Computed values

β-carborundum, applied [001]–[110] shear of +3.6% | DFT-r2SCAN | mh* (harmonic average over directions) 0.500 mₑ | ΔE vs. the undeformed cell 10.91 meV atom⁻¹ | shear stress 9.393 GPa; vs experiment: unstrained SiC (3C, F-43m): hole mass 0.45 m_e
Pb3Ge5S3Se5, sheet, on the lattice of Sn3Ge5S3Se5 | HSEsol (remark: doubtful) | ionization potential 5.4 eV
tetragonal Zr2In3Al3 (P-4m2, no. 115), +3% [001] uniaxial strain | DFT-PBEsol | theoretical Eg 0.0 eV
trigonal Cd3HgZn2Te6 (P3m1, no. 156), under 1.5 GPa | DFT-PBE | volume change -3.631 %
CaMnSe2 (I41/amd) | LDA (VWN) | net magnetic moment μ 0.0 μ_B/atom
Li2SiO3 (Cmc21) | DFT-r2SCAN | unit-cell edge length a 9.364 Å | lattice constant b 5.356 Å | c lattice constant 4.642 Å | mass density 2.567 g/cc | mean nearest-neighbor separation 1.718 Å | shortest O nearest-neighbour distance 1.596 Å; vs experiment: a = 9.36, b = 5.395, c = 4.675 Å (diffraction, on the paper's own axes), density 2.52 g/cm³
Zn2SeTe (P3m1), +1% biaxial strain in the (0001) plane | PBEsol+D3 (remark: without LO-TO splitting) | ω_max(Γ) 233 cm-1
tetragonal CdMg4O5 (I-4m2, no. 119), -1.6% equibiaxial strain in (001) | DFT (LDA) (remark: doubtful) | mh* (harmonic average over directions) 1.353 mₑ
rhombohedral CoCu4 (R-3m, no. 166) | DFT-r2SCAN | average volume per atom 11 Å³ per atom
Sn2GeSiS8 (Cmm2) | SCAN (remark: doubtful: it includes the strain energy of another functional's geometry) | ΔEf -0.2 eV per atom
monoclinic In2AlAs3 (Pm, no. 6), -2.4% [100] uniaxial strain | DFT-r2SCAN | maximum distance from In to its first-shell neighbors 2.646 Å | average lateral strain 0.655 %
trigonal W2Mo2SSe7 (P3m1, no. 156), -2.4% (0001) biaxial strain, out-of-plane dimension fixed | PBE+D3(BJ) | ΔE vs. the undeformed cell 18.11 meV atom⁻¹ | mean in-plane stress (negative in compression) -6.388 GPa
rhombohedral Cs5AuSb2 (R-3m, no. 166) | DFT-PBE | mh* (harmonic average over directions) 0.782 mₑ
Mg2SnSiO6 (R3) | DFT-PBE | bulk modulus B 157 GPa
GaAlP2 (P3m1), +2.4% biaxial strain in the (11-20) plane, other dimensions held | DFT-PBEsol | mh* (harmonic average over directions) 0.271 mₑ
InGa3As2Sb2 (Amm2), +4.5% biaxial strain in the (010) plane | DFT-PBE | average volume per atom 30 Å³ per atom
platinum | rev-vdW-DF2 | bulk modulus B 265 GPa; vs experiment: bulk modulus 278.3 GPa (300 K)
cubic perovskite BaMoO3 (Pm-3m) | DFT-PBE (remark: doubtful: it includes the strain energy of another functional's geometry) | ΔEf -2.3 eV per atom; vs experiment: formation enthalpy -1227 kJ/mol (give or take 0.031, at 298 K, by bomb calorimetry and emf)
tetragonal HfNbO4 (P-4m2, no. 115), +0.75% [100] uniaxial strain | DFT-r2SCAN | theoretical Eg 0.0 eV
CeO2 (I41/amd) | DFT-r2SCAN | energy difference ΔE with respect to the fluorite structure 197.4 meV atom⁻¹
monoclinic Sr2Ca2Fe9O17 (C2, no. 5) | PBE+U | average volume per atom 13 Å³ per atom
hexagonal Hg2AsF (P-6m2, no. 187), -1.5% equibiaxial strain in (0001) | DFT-PBE | DOS near EF (about ±0.2 eV) 0.265 states/eV per atom | average Fermi velocity 6.129 10⁵ m/s | mean in-plane stress (negative in compression) -1.645 GPa
tetragonal SrZnHf2O6 (P4/mmm, no. 123) | DFT-PBEsol | average volume per atom 13 Å³ per atom
Mg5ZnO6 (C2/m) | DFT-PBE | theoretical lowest direct band-gap energy E_dir 3.882 eV
orthorhombic Ta3Ge5 (Pmmm, no. 47) | DFT-PBE | ΔEf 0.0 eV per atom
Sn2STe (P4/mmm), at 1 GPa | DFT-PBE | volume change -2.093 %
tetragonal Fe2Ni (I4/mmm, no. 139), -1.6% equibiaxial strain in (001) | DFT-PBE | DOS near EF (about ±0.2 eV) 0.781 states/eV per atom | average Fermi velocity 3.707 10⁵ m/s | spin polarization ratio near the Fermi energy -29.75 % | highest spin moment of any atom 2.475 μB | ΔE vs. the undeformed cell 5.138 meV atom⁻¹ | mean in-plane stress (negative in compression) -4.303 GPa
tetragonal Ag2Li4BiSb (P4/nmm, no. 129) | WC | DOS near EF (about ±0.4 eV) 0.177 states/eV per atom
ZrSi5N8 (I-4), +0.75% biaxial strain in the (001) plane | GFN1-xTB (tight binding) | me* 4.31 mₑ
BiSbSe3, free-standing 2D crystal | r2SCAN+D3(BJ) | ionization potential 5.8 eV
tetragonal Nb2ZrCN2 (I4/mmm, no. 139) | PET-OMat-S (machine-learned potential) | C44 113.9 GPa | Poisson's ratio (Voigt–Reuss–Hill average) 0.263 | vL (polycrystal) 7.682 km s⁻¹ | shear sound speed (polycrystalline) 4.357 km s⁻¹ | Debye temperature derived from elastic moduli 636.2 K
tetragonal lanthanum copper oxyselenide (P4/nmm, no. 129), -2.4% equibiaxial strain in (001) | MACE-MPA-0+D3(BJ) (machine-learned potential) | average volume per atom 17 Å³ per atom; vs experiment: unstrained LaCuOSe (P4/nmm): volume 18.19 Å³/atom (diffraction)